{"formula": "ZrMn2CSi", "sg": "Cmcm, #63", "case": "Ti-on-Mn substitution (TiMn), on 1 of 12 sublattice sites", "xc": "r²SCAN", "DOS within ~0.4 eV of EF [states/eV per atom]": 0.510, "near-EF spin polarization [%]": -1.86, "total spin magnetic moment of the cell [Bohr magnetons]": 14.72, "maximum local spin moment [Bohr magnetons]": 1.819}
{"formula": "NiRbBr3", "sg": "P63/mmc, #194", "xc": "HSE", "remark": "not the ground state", "calculated band gap [eV]": 3.32}
{"formula": "AuSbS2", "sg": "P-1, #2", "case": "neutral missing S atom (VS) (site 2 of 2), supercell size: 32 atoms", "xc": "HSE06+D3", "calculated maximum bandgap in the neighbourhood of the Fermi energy [eV]": 1.958, "calculated energy gap between occupied and unoccupied states [eV]": 1.958}
{"formula": "Cs2NaCrF6", "sg": "Fm-3m", "case": "(110) surface, 9.2 Å film", "xc": "LDA+U", "magnetic moment per atom [μ_B/atom]": 0.30}
{"formula": "K4H3F", "sg": "I4/mmm", "case": "neutral K vacancy (next to 2 F and 4 H), 32-atom cell, from the pure elements", "xc": "r²SCAN", "formation enthalpy [eV]": 3.53}
{"formula": "GaIn7PAs7", "sg": "P1, #1", "case": "neutral missing As atom (VAs) (site 2 of 7), 32 atoms per supercell, pure elements as reference", "xc": "HSE", "remark": "doubtful: it includes the strain energy of another functional's geometry", "formation enthalpy [eV]": 2.79}
{"formula": "AlGa3Ag(10-10) slab", "sg": "P63mc, #186", "case": "7.7 Å thick", "xc": "GGA-PBEsol", "DOS within ~0.2 eV of EF [states/eV per atom]": 0.354}
{"formula": "PtCoO3", "sg": "Cmmm, #65", "xc": "LDA+SOC", "magnetic moment per atom [μ_B/atom]": 0.37}
{"formula": "Mn2CdBr6", "sg": "P-31m, #162", "xc": "BEEF-vdW", "remark": "doubtful", "hole effective mass mh* harmonically averaged over directions [mₑ]": 1.077}
{"formula": "SnZr2", "sg": "P4/nmm, #129", "xc": "WC", "DOS within ~0.2 eV of EF [states/eV per atom]": 0.789}
{"formula": "ScNbCo2Sb2", "sg": "Pmn21", "xc": "PET-OMat-S (machine-learned potential)", "formation energy from the elements [eV/atom]": -0.60}
{"formula": "VTiZrN4", "sg": "Cmc21, #36", "xc": "PET-OMat-S (machine-learned potential)", "volume [Å3/atom]": 10.2}
{"formula": "Ni5Mn(100) slab", "sg": "Cmmm, #65", "case": "3.5 Å thick", "xc": "HSE", "work function Φ [eV]": 4.27}
{"formula": "VIn2MgO6", "sg": "R3, #146", "case": "neutral Mg-on-In antisite (Mg(In)) (site 2 of 2), 40 atoms per supercell, pure elements as reference", "xc": "LDA", "remark": "doubtful: it includes the strain energy of another functional's geometry", "formation enthalpy [eV]": -2.50}
{"formula": "Pd5Mo", "sg": "Cmmm, #65", "case": "neutral missing Pd atom (VPd) (site 2 of 3), Mo-rich case, periodic cell with 36 atoms", "xc": "BLYP", "remark": "doubtful: it includes the strain energy of another functional's geometry", "formation enthalpy [eV]": 0.60}
{"formula": "Cd2Rb2SSe2(110) slab", "sg": "C2/m, #12", "case": "8.1 Å thick", "xc": "GGA-PBEsol", "ionization potential [eV]": 4.29}
{"formula": "YbNi2Si2", "sg": "Fmmm", "xc": "HSE", "calculated band gap [eV]": 0.00}
{"formula": "TaFeB4", "sg": "P6/mmm", "xc": "r²SCAN-L", "remark": "doubtful: it includes the strain energy of another functional's geometry", "formation energy from the elements [eV/atom]": -0.33}
{"formula": "Al2Au4Mn", "sg": "I4/mmm, #139", "case": "neutral missing Mn atom (VMn), supercell size: 28 atoms", "xc": "PBEsol+DMFT", "largest long-lived d-shell local moment in the paramagnetic state [Bohr magnetons]": 3.526, "largest instantaneous d-electron local moment [Bohr magnetons]": 3.664}
{"formula": "ZrMnRh2", "sg": "Fm-3m", "case": "neutral Mn-on-Rh antisite, 32-atom cell, from the pure elements", "xc": "MACE-MPA-0 (machine-learned potential)", "formation enthalpy [eV]": 1.65}
{"formula": "AuBa2P(110) slab", "sg": "Fm-3m, #225", "case": "13.8 Å thick", "xc": "r²SCAN", "CBM depth below vacuum [eV]": 2.27}
{"formula": "orthorhombic CuLa2O4", "case": "Nb-on-Cu substitution (NbCu), on 1 of 4 sublattice sites", "xc": "HSE", "DOS within ~0.4 eV of EF [states/eV per atom]": 0.000}
{"formula": "α-PbO2-type SnO2", "sg": "Pbcn", "case": "Ag substituting for Sn, 1 in 8", "experiment": "SnO2 (Pbcn): band gap = 3.74 eV (film, optical transmission)", "xc": "RS-DDH", "calculated maximum bandgap in the neighbourhood of the Fermi energy [eV]": 2.109, "calculated energy gap between occupied and unoccupied states [eV]": 2.109, "total spin magnetic moment of the cell [Bohr magnetons]": 1, "maximum local spin moment [Bohr magnetons]": 0.355}
{"formula": "Ni2YbB2C", "sg": "I4/mmm, #139", "case": "P-on-C substitution (PC), on 1 of 5 sublattice sites", "xc": "PET-OMat-S (machine-learned potential)", "ΔE_sub [eV]": 1.39}
{"formula": "InSc2YN", "sg": "P4/mmm, #123", "xc": "r²SCAN", "volume [Å3/atom]": 19.3}
{"formula": "RuPt", "sg": "P4/mmm", "xc": "GGA-PBEsol", "volume [Å3/atom]": 14.1}
{"formula": "SnCa2O4", "sg": "Imma, #74", "case": "Pb-on-Sn substitution (PbSn), on 1 of 4 sublattice sites", "experiment": "undoped SnCa2O4 (Pbam): band gap = 5.05 eV", "xc": "HSE", "calculated maximum bandgap in the neighbourhood of the Fermi energy [eV]": 3.335, "calculated energy gap between occupied and unoccupied states [eV]": 3.335}
{"formula": "Sr3Sc2Cu2O5Se2", "sg": "I4/mmm", "case": "neutral Sc vacancy, 28-atom cell, from the pure elements", "xc": "r²SCAN+D3(BJ)-ATM", "formation enthalpy [eV]": 12.55}
{"formula": "V2Ba2O7", "sg": "C2/m, #12", "case": "Y-on-Ba substitution (Y(Ba)), with 25% yttrium", "xc": "TASK", "total spin magnetic moment of the cell [Bohr magnetons]": 1, "maximum local spin moment [Bohr magnetons]": 0.319}
{"formula": "CuMo3", "sg": "Pm-3n, #223", "xc": "GGA-PBEsol", "bulk elastic modulus [GPa]": 259}
{"formula": "Al2Ag3NiCu2", "sg": "Pm, #6", "xc": "r²SCAN", "DOS within ~0.4 eV of EF [states/eV per atom]": 0.348, "mixing energy relative to Cu3Ag3Al2 and Ni3Ag3Al2 in the Pmm2 structure [meV per atom]": -6.998}
{"formula": "CuNiSc", "sg": "I4mm, #107", "xc": "GGA-PBEsol", "bulk elastic modulus [GPa]": 126}